Compound & Space group & System & measured & Theory & Remark & Result \\
\hline
silver aluminium diselenide (AgAlSe$_2$) & #115 & (001) plane strained biaxially by +1.2% & unstrained AgAlSe2 (I-42d): band gap 2.55 eV & DFT (PBEsol) & - & theoretical bandgap energy 0.61 eV \\
Mg$_3$AsCl$_3$ & #221 & - & - & DFT (PBEsol) & - & modulus of rigidity (Hill average) 34.80 GPa; E$_{VRH}$ 85.67 GPa; elastic constant C$_{11}$ 105.8 GPa; elastic constant C$_{12}$ 26.69 GPa; elastic constant C$_{44}$ 31.95 GPa \\
Ag2SiSe3 & Imm2 & - & - & DFT (PBEsol) & - & D(E) averaged from about 0.2 eV below to about 0.2 eV above E$_F$ 0.100 states/eV per atom; modulus of rigidity (Hill average) 13.24 GPa; E$_{VRH}$ 36.80 GPa; Poisson's ratio (Voigt–Reuss–Hill average) 0.389; aggregate compressional wave velocity V$_P$ 3.628 km s⁻¹; transverse elastic wave velocity in the polycrystal 1.545 km s⁻¹ \\
IrRh5Ni3 & P31m & on the lattice of Co5IrNi3 & - & DFT (PBEsol) & doubtful: two programs disagree under PBEsol & D(E) averaged from about 0.2 eV below to about 0.2 eV above E$_F$ 1.264 states/eV per atom \\
TiSi2-type titanium digermanide & - & (100) plane strained biaxially by -2% & - & DFT (LDA) & - & D(E) averaged from about 0.2 eV below to about 0.2 eV above E$_F$ 0.324 states/eV per atom; elastic strain energy 13.33 meV atom⁻¹; average of the two in-plane principal stresses (tension taken as positive) -7.261 GPa \\
W$_3$Ru & #223 & - & - & HSEsol+SOC & - & D(E) averaged from about 0.2 eV below to about 0.2 eV above E$_F$ 0.832 states/eV per atom \\
ZrAuCu$_4$ & #216 & - & - & EAM (force field) & - & lowest zone-centre optic mode frequency (negative when imaginary) 77.12 1/cm \\
BiIn$_2$LaTe$_6$ & #8 & - & - & HSE06+D3(BJ) & - & theoretical min. direct gap 1.165 eV \\
CaZnGa$_4$O$_8$ & #216 & - & - & GFN1-xTB (tight binding) & - & mean atomic volume 11.5 Å³ per atom \\
ScAgZnAl & #216 & (001) plane strained biaxially by +2% & - & MACE-MPA-0 (machine-learned potential) & - & elastic strain energy 2.743 meV atom⁻¹; average of the two in-plane principal stresses (tension taken as positive) 1.342 GPa \\
MgHfRuRh & #216 & - & - & PET-MAD-S 1.6 (machine-learned potential) & without LO-TO splitting & highest optical phonon frequency at Γ 294 1/cm \\
CaHSCl & P63mc & - & - & DD-r2SCANH & - & theoretical min. direct gap 6.999 eV \\